HSE06 predicts that Pd4Te7Se in P3m1 has a near-Fermi-level density of states (DOS, window half-width ≈ 0.4 eV) of 0.373 states/eV per atom, a largest normal-mode wavenumber at the simulation cell's Brillouin-zone center of 193.9 cm^-1 and an alloy formation enthalpy from the P-3m1 parent compounds PdTe2 and PdSe2 of 4.912 meV atom⁻¹.
r2SCAN gives Zr3NiO in Cmcm a longest Ni bond length in the first coordination shell of 2.663 Å.
PBEsol predicts that Sc3ZnAl2 in P4/mmm has a C33 of 98.80 GPa, a C44 of 89.85 GPa, a Drude ħω_p (rms average over x, y and z) of 3.268 eV, a bare in-plane plasma frequency ωp,ab of 3.516 eV, an unscreened plasma frequency along c of 2.707 eV and a product of resistivity and electron mean free path, averaged over directions of 18.71 10⁻¹⁶ Ω m².
HSE06 gives SbGaF6 in R-3 a calculated band gap Eg of 4.98 eV.
r2SCAN gives CrNi4 in I4/m (remark: doubtful: the cells may be in different spin or electronic states, so their differences needn't come from the stated change) a near-Fermi-level density of states (DOS, window half-width ≈ 0.4 eV) of 1.273 states/eV per atom.
LDA+SOC gives CaYSbS in R3m a calculated band gap Eg of 0.00 eV.
r2SCAN+D3(BJ)-ATM predicts that Y3Sc5O4 in C2 has a formation energy of -2.12 eV/atom.
r2SCAN gives MoGeSi in I4mm (remark: doubtful) an electron-phonon resistivity at 300 K of 19.6 uOhm cm.
LDA gives Al4SnSiTe2 in I-4 a bulk modulus of 53 GPa.
rVV10 gives Sn2PtS3Se3 in Cm (remark: without LO-TO splitting) a highest phonon wavenumber at q = 0 (without LO–TO splitting) of 301 cm^-1.
PBEsol gives VCo3Al2 in P4/mmm a unit cell dimension a of 2.821 Å, a c-axis lattice parameter of 8.621 Å, a crystal density of 6.818 g/cm³, a ⟨dNN⟩ of 2.443 Å, a shortest Co–neighbor distance in the first coordination shell of 2.438 Å and a longest Co bond length in the first coordination shell of 2.909 Å.
TASK gives Mg3NSb in Pm-3m ((001) in-plane biaxial strain of +1.6%, no out-of-plane cell relaxation) a calculated band gap Eg of 1.97 eV. Experimentally, Mg3NSb (Pm-3m) has a smallest direct gap of 1.3 eV (film, 295 K, optical absorption onset).
HSEsol predicts that ZnNi2In in Pmm2 (lattice parameters set to ZnPt2In values) has a calculated band gap Eg of 0.00 eV.
r2SCAN gives Y3CuO6 in P2/m an average high-frequency dielectric constant of 5.155 and a long-wavelength index of refraction (isotropic average) of 2.270.
HSE06+D3(BJ) gives MoTaSe4 in P-6m2 a near-Fermi-level density of states (DOS, window half-width ≈ 0.2 eV) of 0.349 states/eV per atom, a GH of 43.04 GPa, an E_VRH of 105.6 GPa, a C11 of 195.8 GPa, a C12 of 55.95 GPa and a C13 of 12.69 GPa.
AM05 gives KNa2N9 in C2/m (remark: doubtful) an electron band mass of 1.39 m_0.
r2SCAN gives AgAlSiSe4 in I-4 an ε(0) of 8.5.
evGW@r2SCAN gives zirconium disulfide in Pbca a calculated band gap Eg of 1.95 eV. In experiments on ZrS2 (1T, P-3m1), the band gap is 1.68 eV.
PET-OMAD-S (machine-learned potential) gives Cs2Ca2AsBi in P4mm a C44 of 6.97 GPa, a νH of 0.264, a longitudinal sound speed in the polycrystalline material of 2.692 km s⁻¹, a transverse sound velocity vt of the polycrystalline aggregate of 1.525 km s⁻¹ and a Debye temperature from elastic constants of 148.1 K.
r2SCAN predicts that Re9C2N in P-62m has a formation energy of -0.10 eV/atom.
rVV10 predicts that TaWSe3S in Pm has a wavenumber of the lowest-lying optical phonon at the Brillouin zone centre (negative if imaginary) of 61.45 cm^-1.
PBEsol gives Na3Sr2CaAsSb2 in Amm2 (remark: doubtful) an average high-frequency dielectric constant of 9.507 and a long-wavelength index of refraction (isotropic average) of 3.083.
LDA gives cesium hexachloroantimonate in R-3 a formation energy of -1.32 eV/atom.
MACE-MPA-0 (machine-learned potential) predicts that Y2Ir2Cu in Immm (uniaxially strained by -4.5% along [010]) has a wavenumber of the lowest-lying optical phonon at the Brillouin zone centre (negative if imaginary) of 79.83 cm^-1.
MS-B86bl predicts that Nb2As in I4/mmm has a calculated band gap Eg of 0.00 eV.
HSE06 predicts that Cd3Zn2Se2Te3 in Imm2 (under biaxial strain of +2% in the (010) plane) has a unit cell dimension a of 4.470 Å, a b-axis length of 4.331 Å, a c-axis lattice parameter of 31.82 Å, a crystal density of 5.439 g/cm³, a ⟨dNN⟩ of 2.688 Å and a shortest Te–neighbor distance in the first coordination shell of 2.667 Å.
PBEsol predicts that Sn8CSi in I-4 has a cell volume per atom of 28.5 A^3/atom.
r2SCAN gives Co4Ga3Ge in P4/mmm (-0.5% uniaxial strain along [110]) a unit cell dimension a of 2.853 Å, a c-axis lattice parameter of 11.49 Å, a crystal density of 9.188 g/cm³, a ⟨dNN⟩ of 2.453 Å, a shortest Ga–neighbor distance in the first coordination shell of 2.458 Å and a longest Ga bond length in the first coordination shell of 2.528 Å.
r2SCAN predicts that Ru5Pt in P-6m2 has a ρλ along the c-axis of 8.088 10⁻¹⁶ Ω m².
HSE06 gives CaSe2 in C2/c (on the lattice of SrSe2) a ⟨dNN⟩ of 2.660 Å and an average Ca-site bond length (8 nearest neighbors) of 3.204 Å.
r2SCAN+D3(BJ)-ATM predicts that FrCs3I4 in Cmmm (remark: without LO-TO splitting) has a highest phonon wavenumber at q = 0 (without LO–TO splitting) of 68 cm^-1.
PBEsol gives ordered Ge0.25Sn0.625Si0.125 in Cmm2 ((001) in-plane biaxial strain of +3%, no out-of-plane cell relaxation) a wavenumber of the lowest-lying optical phonon at the Brillouin zone centre (negative if imaginary) of 41.91 cm^-1.